{"formula": "Al2CoFe4", "sg": "I4/mmm, tetragonal", "xc": "DFT-r2SCAN", "calculated band gap [eV]": 0.00}
{"formula": "Zr2Cd3O7", "sg": "Cmc21, orthorhombic", "xc": "an optimally tuned hybrid with spin-orbit coupling", "calculated band gap [eV]": 3.99}
{"formula": "Sc3TaCo4", "sg": "P4/mmm", "xc": "DFT-r2SCAN", "calculated band gap [eV]": 0.00}
{"formula": "HgAg2GeS4", "sg": "I-4, tetragonal", "xc": "DFT-HSE06", "calculated band gap [eV]": 1.57}
{"formula": "TlSeS2", "sg": "P1, triclinic", "xc": "r2SCAN+rVV10", "calculated band gap [eV]": 0.84}
{"formula": "InCuSeS", "sg": "I212121, orthorhombic", "xc": "DFT-HSE06", "calculated band gap [eV]": 1.06, "lab value": "InCuSeS (alloy, I-42d): band gap = 1.2 eV"}
{"formula": "BiAu3Sr2", "sg": "Pmmn, orthorhombic", "case": "non-spin-polarized", "xc": "DFT-r2SCAN", "calculated band gap [eV]": 0.00}
{"formula": "LiSbS2", "sg": "R-3, rhombohedral", "xc": "HSE06+D3", "calculated band gap [eV]": 1.54}
{"formula": "HgBi2O4", "sg": "C2/m, monoclinic", "xc": "DFT-HSE06", "calculated band gap [eV]": 3.17}
{"formula": "SrPbO2", "sg": "P21/c", "xc": "r2SCAN+rVV10", "calculated band gap [eV]": 2.45}
{"formula": "LaCa4Te5", "sg": "I4/mmm, tetragonal", "xc": "r2SCAN+rVV10", "calculated band gap [eV]": 0.00}
{"formula": "Zn4CuPt3", "sg": "I4/mmm, tetragonal", "xc": "DFT-r2SCAN", "calculated band gap [eV]": 0.00}